KHC4O4Cl2 (P1): theory against experiment

Volume
- measured: 14.36 Å³/atom (170 K, diffraction)
- calculated, DFT (r2SCAN): 14.65 Å³/atom